Calculated properties

compound & symmetry & case & functional & remark & result & expt. \\
\hline
zincochromite (ZnCr$_{2}$O$_{4}$) & - & - & r²SCAN+D4 & - & volume 10 Å³ per atom & volume 10.32 Å³/atom (298 K, diffraction) \\
cubic GaV$_{4}$S$_{8}$ & - & - & revPBE & - & net moment 0.4 μB per atom & saturation moment per atom 0.062 μB \\
Sr$_{2}$SnSe$_{5}$ & P2$_{1}$2$_{1}$2 & - & B3LYP & - & computed least direct gap 2.18 eV & - \\
Sc3CrO6 & R-3 & - & MS2 & - & lattice constant a 8.767 Å; lattice constant c 10.219 Å & a = 8.82, c = 10.22 Å \\
LuRh$_{2}$ Laves phase & - & - & r²SCANh & - & energy of formation -0.8 eV per atom & - \\
Fe$_{2}$MnSi & Fm$\bar{3}$m & - & RPBE & - & volume 11 Å³ per atom & volume 10.92 Å³/atom (diffraction) \\
Tl & P6$_{3}$/mmc & - & HSEsol & - & isotropic shear modulus 7.61 GPa; isotropic Young's modulus 21.4 GPa; isotropic Poisson's ratio 0.407; elastic constant C11 43.3 GPa; elastic constant C12 34.7 GPa; elastic constant C13 32.0 GPa & shear modulus 2.67 GPa, Young's modulus 7.8 GPa, Poisson's ratio 0.454 (hcp), C11 40.8 GPa (single crystal, 300 K), C12 35.4 GPa (single crystal, 300 K, ultrasonic pulse-echo), C13 29 GPa (hexagonal, single crystal, 298 K, adiabatic) \\
Ti$_{2}$InC MAX phase & - & - & AM05 & - & elastic constant C33 264 GPa; elastic constant C44 94.6 GPa; elastic constant C66 117 GPa & - \\
brucite Mg(OH)2 & P-3m1 & - & HSE06+D3 & - & bulk modulus 61 GPa & bulk modulus 39.6 GPa (brucite (CdI2-type, trigonal), 300 K, synchrotron powder X-ray diffraction under pressure) \\
HgCl$_{2}$ & Pnma & - & r2SCAN meta-GGA & - & energy of formation -0.8 eV per atom & formation enthalpy -55 kcal/mol (HgCl2 type, 298 K) \\
MnP-type PtSi & - & - & r2SCAN meta-GGA & - & energy of formation -0.7 eV per atom & formation enthalpy -120 kJ/mol (298.15 K) \\
SrCu$_{2}$O$_{2}$ & I4$_{1}$/amd & r2SCAN-optimized structure & an optimally tuned hybrid with spin-orbit coupling & - & computed band gap 3.7 eV & band gap 3.2 eV (p-type) \\
Pb3O4 & P42/mbc & on the r2SCAN structure & G₀W₀@r²SCAN & - & computed least direct gap 2.63 eV & - \\
danburite (CaSi$_{2}$B$_{2}$O$_{8}$) & - & - & revPBE & - & computed least direct gap 5.73 eV & - \\
KIn(TeO3)2 & Pnma & - & MS2 & - & volume 16 Å³ per atom & volume 16.01 Å³/atom (298 K, diffraction) \\
Mo$_{2}$S$_{3}$ & P2$_{1}$/m & - & r2SCAN meta-GGA & - & volume 17 Å³ per atom & volume 16.48 Å³/atom (diffraction) \\
YGa$_{2}$ & P6/mmm & - & r2SCAN meta-GGA & - & energy of formation -0.8 eV per atom & formation enthalpy -204 kJ/mol (give or take 0.024, by direct synthesis calorimetry) \\
Tl2Hg3Se4 & C2/c & on the r2SCAN+rVV10 structure & LC-ωPBE & - & computed least direct gap 6.21 eV & optical gap 1.57 eV (at an unstated temperature) \\
sulvanite Cu$_{3}$VS$_{4}$ & - & - & OFR2 & without LO-TO splitting & top optical phonon 446 cm⁻¹ & - \\
Rb$_{2}$ZrF$_{6}$ & P$\bar{3}$m1 & - & r²SCAN+rVV10 & - & computed band gap 7.6 eV & - \\
Bi$_{4}$Si$_{3}$O$_{12}$ & I$\bar{4}$3d & - & BEEF-vdW & - & elastic constant C33 122 GPa; elastic constant C44 47.4 GPa; elastic constant C66 47.4 GPa & - \\
demicheleite-(I) (BiSI) & Pnma & structure relaxed with r2SCAN+rVV10 & LC-ωPBE & - & computed least direct gap 6.89 eV & smallest direct gap 1.63 eV (room-temperature photoluminescence peak) \\
Li$_{2}$In$_{2}$SiS$_{6}$ & Cc & r2SCAN-optimized structure & G0W0 and the Bethe-Salpeter equation, for the lowest exciton, which may be dark or indirect & - & computed optical gap 3.59 eV & band gap 3.61 eV (powder) \\
Ta4AlC3 & P63/mmc & - & revPBE+D3 & - & energy of formation -0.6 eV per atom & - \\
Bi2MnTe4 & R-3m & - & PBE0 & in its own antiferromagnetic order & net moment 0.0 μB per atom & - \\
MgO & - & - & RPBE & without LO-TO splitting & top optical phonon 346 cm⁻¹ & highest zone-centre phonon 396.5 cm⁻¹ (rocksalt, single crystal, 295 K, infrared reflectance) \\
orthoferrosilite (FeSiO$_{3}$) & - & - & rev-vdW-DF2 & it relaxed far from the starting structure & energy of formation -2.1 eV per atom & formation enthalpy -1195 kJ/mol (298.15 K, critical evaluation of calorimetric and phase-equilibrium data) \\
La4Ni3O10 & Cmce & - & GGA-PBE & - & spin moment of Ni 0.97 μB & - \\
CdI2-type NiTe$_{2}$ & - & - & vdW-DF2 & - & net moment 0.0 μB per atom & - \\
AlN & F$\bar{4}$3m & - & HSEsol & - & computed least direct gap 5.65 eV & AlN (F-43m): smallest direct gap 5.93 eV (film, spectroscopic ellipsometry) \\
KYbSiS4 & P21 & - & r²SCAN+rVV10 & - & spin moment of Yb 0.72 μB & - \\
Cs2CdSn3Se8 & P212121 & on the r2SCAN+rVV10 structure & PBE0 & - & computed least direct gap 2.67 eV & band gap 2.16 eV (orthorhombic) \\